HSE06 predicts that the Au5Ta (10-10) surface in P-62m, hexagonal (17.1 Å slab) has a calculated band-gap energy of 0.00 eV.

HSE06 gives a (11-20) surface slab of Pd2ZrLaSb2 (≈9-Å-thick layer, indices in the ordered crystal's lattice basis) a calculated band-gap energy of 0.00 eV.

HSE06 gives a (11-20) surface slab of BiSr2I (around 10 Å in thickness, indices relative to the ordered structure's axes, outermost Bi exchanged for Sb) a calculated band-gap energy of 1.49 eV.

optB86b-vdW predicts that Ag2NiPd3V6 in C2/m, monoclinic has a calculated band-gap energy of 0.00 eV.

PBEsol gives the Ni2Mn (001) surface in I41/amd, tetragonal (10.8 Å slab) a calculated band-gap energy of 0.00 eV.

vdW-DF-cx gives MoTa2Ge2Si4 in C2, monoclinic a calculated band-gap energy of 0.00 eV.

HSE06 gives a (100) film of InAl2P2As (about 8 Å thick (on the ordered crystal's own axes), with N for the outermost As) a calculated band-gap energy of 1.14 eV.

WC gives the La6CO5 (010) surface in C2/m, monoclinic (5.5 Å slab) a calculated band-gap energy of 0.00 eV.

HISS gives the RbCsBr2F2 (100) surface in I4mm, tetragonal (8.3 Å slab) a calculated band-gap energy of 3.71 eV.

HSE06 predicts that AlMo5 in C2/m, monoclinic has a calculated band-gap energy of 0.00 eV.

HSE06 predicts that the FeTaGe (11-20) surface in P63mc, hexagonal (4.1 Å slab) has a calculated band-gap energy of 0.00 eV.

HSEsol gives the (11-20) surface of BaLaNi2As2 in P-3m1 (4.1 Å film) a calculated band-gap energy of 0.00 eV.

HSE06+D3(BJ) predicts that an isolated sheet of W2TaS3Se3 in Cm, monoclinic (layer count 1) has a calculated band-gap energy of 0.00 eV.

HSE06 gives ZnPt2Rh in I4/mmm, tetragonal a calculated band-gap energy of 0.00 eV.

PBEsol+DMFT predicts that the IrFe5 (100) surface in Cmmm, orthorhombic (6.1 Å slab) has a calculated band-gap energy of 0.00 eV.

r2SCAN+rVV10 gives the RhCrTi2 (110) surface in P4/mmm, tetragonal (6.4 Å slab) a calculated band-gap energy of 0.00 eV.

LDA gives NbS2 in P42/mnm a calculated band-gap energy of 0.00 eV. Experimentally, NbS2 (phase not stated) has a band gap of 0 eV (a metal, no gap).

TM gives the ordered La2Br2.5Cl0.5 (010) surface in C2/m, monoclinic (6.0 Å slab) a calculated band-gap energy of 0.00 eV.

PBEsol predicts that the Ag2Pd5Zr (100) surface in I4/mmm, tetragonal (6.0 Å slab) has a calculated band-gap energy of 0.00 eV.

PBEsol gives the Pt2La3Ge4 (010) surface in C2/m, monoclinic (6.5 Å slab) a calculated band-gap energy of 0.00 eV.

HSE06 gives the NiCoRu2 (11-20) surface in P-6m2, hexagonal (3.9 Å slab) a calculated band-gap energy of 0.00 eV.

HSE06 predicts that the (100) surface of CaPd2Zn2 in I4/mmm (4.1 Å film) has a calculated band-gap energy of 0.00 eV.

HSE06+D3(BJ) gives orthorhombic CuGeO3 in Pmma (remark: not the ground state) a calculated band-gap energy of 3.04 eV. In the lab, CuGeO3 (Pmma) shows an optical gap of 3.5 eV (roughly, at an unstated temperature, from the absorption edge).

PBEsol predicts that CoFe in Pmma, orthorhombic has a calculated band-gap energy of 0.00 eV. In experiments on CoFe (phase not stated), the band gap is 0 eV (metallic, no gap).